{"formula": "TiNiCuAl", "sg": "P4mm", "case": "(001) plane strained biaxially by -1.2%", "xc": "PBEsol", "density of electronic states g(E) within roughly 0.2 eV on either side of the Fermi level [states/eV per atom]": 0.847, "mean Fermi velocity ⟨vF⟩ [10⁵ m/s]": 3.556, "spin polarization around the Fermi energy [%]": 6.04, "largest local spin magnetic moment μ_spin [μB]": 0.302, "strain-induced change in total energy [meV atom⁻¹]": 1.566, "average in-plane stress (σxx + σyy)/2 (tensile > 0) [GPa]": -1.255}
{"formula": "GaAlB2N4", "sg": "P3m1", "case": "under 8 GPa pressure", "xc": "r2SCAN+rVV10", "density of electronic states g(E) within roughly 0.2 eV on either side of the Fermi level [states/eV per atom]": 0.342}
{"formula": "CoNi2Ge6", "sg": "I4/mmm", "xc": "PBEsol", "density of electronic states g(E) within roughly 0.2 eV on either side of the Fermi level [states/eV per atom]": 0.401}
{"formula": "Zn2SbBr", "sg": "R3m", "case": "on the lattice of Zn2AsBr", "xc": "LDA", "density of electronic states g(E) within roughly 0.2 eV on either side of the Fermi level [states/eV per atom]": 0.151, "mean Fermi velocity ⟨vF⟩ [10⁵ m/s]": 4.512}
{"formula": "Lu3ZrS4", "sg": "Pm-3m", "xc": "LDA", "remark": "doubtful", "density of electronic states g(E) within roughly 0.2 eV on either side of the Fermi level [states/eV per atom]": 0.581}
{"formula": "Mo", "sg": "Im-3m", "case": "at 3 GPa", "xc": "PBE", "density of electronic states g(E) within roughly 0.2 eV on either side of the Fermi level [states/eV per atom]": 0.631, "mean Fermi velocity ⟨vF⟩ [10⁵ m/s]": 7.895, "free-carrier plasma energy averaged over all directions [eV]": 8.655, "product of resistivity and electron mean free path, averaged over directions [10⁻¹⁶ Ω m²]": 5.995, "experiment": "Mo (Im-3m): product of resistivity and mean free path 6.2 10⁻¹⁶ Ω m² (film, 295 K, by Fuchs' model, Fuchs-Sondheimer fit of resistivity against thickness); Mo (Im-3m) at ambient pressure: plasma energy 7.2 eV (295 K, Drude fit)"}
{"formula": "TaSiC2", "sg": "P63mc", "xc": "PBE", "density of electronic states g(E) within roughly 0.2 eV on either side of the Fermi level [states/eV per atom]": 0.349}
{"formula": "PtPdGeSi", "sg": "Pm", "case": "+2.4% uniaxial strain along [100]", "xc": "PBEsol", "density of electronic states g(E) within roughly 0.2 eV on either side of the Fermi level [states/eV per atom]": 0.271, "strain-induced change in total energy [meV atom⁻¹]": 3.586, "longitudinal stress in uniaxial tension (+) or compression (−) [GPa]": 3.191}
{"formula": "B1-MoN", "sg": "Fm-3m", "xc": "PBEsol", "density of electronic states g(E) within roughly 0.2 eV on either side of the Fermi level [states/eV per atom]": 0.822}
{"formula": "TiCoCu2", "sg": "Pmmm", "xc": "PW91", "remark": "doubtful: the average over energy may be far from the value at the Fermi level itself, and can even change the other way", "density of electronic states g(E) within roughly 0.2 eV on either side of the Fermi level [states/eV per atom]": 0.625}
{"formula": "NbTa", "sg": "P4/mmm", "case": "cell parameters taken from ZrTa", "xc": "PBE", "density of electronic states g(E) within roughly 0.2 eV on either side of the Fermi level [states/eV per atom]": 1.451, "mean Fermi velocity ⟨vF⟩ [10⁵ m/s]": 4.439}
{"formula": "In2Au2O3Te3", "sg": "C2", "xc": "PBEsol", "density of electronic states g(E) within roughly 0.2 eV on either side of the Fermi level [states/eV per atom]": 0.195}